First-principles data

compound	symmetry	theory	remark	result	observed
ordered Cs2K0.5Li0.5GaF6	R-3m	G0W0 with the Bethe-Salpeter equation (from r²SCAN)	-	calculated G0W0+BSE optical gap 9.46 eV; lowest direct exciton energy (G0W0+BSE) 9.47 eV; calculated exciton binding energy Eb accounted for in the optical band gap 1.68 eV	-
BiInO4	P2/c	G0W0 with the Wannier-Mott model (from r²SCAN)	with the binding by the Wannier-Mott model	calculated G0W0+BSE optical gap 0.99 eV; lowest direct exciton energy (G0W0+BSE) 1.00 eV	-
wolframite indium orthoniobate	-	G0W0 with the Bethe-Salpeter equation (from r²SCAN)	estimated for the indirect exciton, with the direct one at 4.55 eV	calculated G0W0+BSE optical gap 4.43 eV	-
ordered Cd0.25Zn0.75Se	P-43m	G0W0 with the Wannier-Mott model (from r²SCAN)	with the binding by the Wannier-Mott model	calculated G0W0+BSE optical gap 2.39 eV; lowest direct exciton energy (G0W0+BSE) 2.39 eV	Cd0.25Zn0.75Se (alloy, F-43m): band gap = 2.46 eV (film, 15 K, photoluminescence)
CsSc(SeO3)2	P63	G0W0 with the Bethe-Salpeter equation (from r²SCAN)	-	calculated G0W0+BSE optical gap 6.06 eV; lowest direct exciton energy (G0W0+BSE) 6.11 eV; calculated exciton binding energy Eb accounted for in the optical band gap 1.09 eV	CsSc(SeO3)2 (Pnma): optical gap = 5.2 eV (298 K, UV-vis diffuse reflectance)
dilithium tungstate-IV	-	G0W0 with the Bethe-Salpeter equation (from r²SCAN)	estimated for the indirect exciton, with the direct one at 4.53 eV	calculated G0W0+BSE optical gap 4.41 eV	Li2WO4 (R-3): optical gap = 3.5 eV (indirect allowed Tauc fit, UV-Vis Kubelka-Munk Tauc plot)
ZrGe2O6	P42/mnm	G0W0 with the Bethe-Salpeter equation (from r²SCAN)	-	calculated G0W0+BSE optical gap 4.60 eV; lowest direct exciton energy (G0W0+BSE) 4.60 eV; calculated exciton binding energy Eb accounted for in the optical band gap 0.42 eV	-
rubidium hexafluorohafnate(IV)	P-3m1	G0W0 with the Bethe-Salpeter equation (from r²SCAN)	-	calculated G0W0+BSE optical gap 9.38 eV; lowest direct exciton energy (G0W0+BSE) 9.41 eV; calculated exciton binding energy Eb accounted for in the optical band gap 2.53 eV	-
Na6ZnZr3Si2O8(PO4)4	P1	G0W0 with the Bethe-Salpeter equation (from r²SCAN)	-	calculated G0W0+BSE optical gap 6.13 eV; lowest direct exciton energy (G0W0+BSE) 6.16 eV; calculated exciton binding energy Eb accounted for in the optical band gap 1.53 eV	-
DySCl	P21/c	G0W0 with the Bethe-Salpeter equation (from r²SCAN)	estimated for the indirect exciton, with the direct one at 4.03 eV; 4f levels left out	calculated G0W0+BSE optical gap 3.94 eV	-
ordered Sn0.5Ge0.5O2	Cmmm	G0W0 with the Wannier-Mott model (from r²SCAN)	with the binding by the Wannier-Mott model	calculated G0W0+BSE optical gap 3.35 eV; lowest direct exciton energy (G0W0+BSE) 3.35 eV	-
discandium trisulfide	Fddd	G0W0 with the Wannier-Mott model (from r²SCAN)	with the binding by the Wannier-Mott model	calculated G0W0+BSE optical gap 2.44 eV; lowest direct exciton energy (G0W0+BSE) 2.48 eV	band gap = 2.8 eV
β-dialuminium titanium pentaoxide	Cmcm	G0W0 with the Bethe-Salpeter equation (from r²SCAN)	estimated for the indirect exciton, with the direct one at 4.71 eV	calculated G0W0+BSE optical gap 4.48 eV	-
Rb2Sn3O7	Pnma	G0W0 with the Bethe-Salpeter equation (from r²SCAN)	-	calculated G0W0+BSE optical gap 3.60 eV; lowest direct exciton energy (G0W0+BSE) 3.60 eV; calculated exciton binding energy Eb accounted for in the optical band gap 0.45 eV	-
NaMgBO3	C2/c	G0W0 with the Bethe-Salpeter equation (from r²SCAN)	-	calculated G0W0+BSE optical gap 6.64 eV; lowest direct exciton energy (G0W0+BSE) 6.64 eV; calculated exciton binding energy Eb accounted for in the optical band gap 0.76 eV	-
CuAu-ordered Ga2AsP	P-4m2	G0W0 with the Wannier-Mott model (from r²SCAN)	with the binding by the Wannier-Mott model	calculated G0W0+BSE optical gap 2.03 eV	GaP0.5As0.5 (alloy, F-43m): band gap = 2.05 eV
Sr2Hf7O16	R-3	G0W0 with the Bethe-Salpeter equation (from r²SCAN)	estimated for the indirect exciton, with the direct one at 6.13 eV	calculated G0W0+BSE optical gap 5.92 eV	-
SbPO2F6	P-1	G0W0 with the Bethe-Salpeter equation (from r²SCAN)	-	calculated G0W0+BSE optical gap 6.93 eV; lowest direct exciton energy (G0W0+BSE) 6.97 eV; calculated exciton binding energy Eb accounted for in the optical band gap 2.45 eV	-
Hg2Mo2O7	P2/c	G0W0 with the Bethe-Salpeter equation (from r²SCAN)	estimated for the indirect exciton, with the direct one at 3.46 eV	calculated G0W0+BSE optical gap 3.36 eV	-
GeAsSe	Pnna	G0W0 with the Wannier-Mott model (from r²SCAN)	estimated for the indirect exciton, with the direct one at 2.59 eV, and with the binding by the Wannier-Mott model	calculated G0W0+BSE optical gap 2.49 eV	-
Y3AlSe6	Cmc21	G0W0 with the Wannier-Mott model (from r²SCAN)	with the binding by the Wannier-Mott model	calculated G0W0+BSE optical gap 3.08 eV; lowest direct exciton energy (G0W0+BSE) 3.08 eV	-
thoreaulite (SnTa2O6)	-	G0W0 with the Bethe-Salpeter equation (from r²SCAN)	-	calculated G0W0+BSE optical gap 3.44 eV; lowest direct exciton energy (G0W0+BSE) 3.47 eV; calculated exciton binding energy Eb accounted for in the optical band gap 0.32 eV	-
LiInSiO4	Pnma	G0W0 with the Bethe-Salpeter equation (from r²SCAN)	-	calculated G0W0+BSE optical gap 5.64 eV; lowest direct exciton energy (G0W0+BSE) 5.70 eV; calculated exciton binding energy Eb accounted for in the optical band gap 0.53 eV	-
Mg2Ge3O8	P63mc	G0W0 with the Bethe-Salpeter equation (from r²SCAN)	-	calculated G0W0+BSE optical gap 5.41 eV; lowest direct exciton energy (G0W0+BSE) 5.45 eV; calculated exciton binding energy Eb accounted for in the optical band gap 0.43 eV	-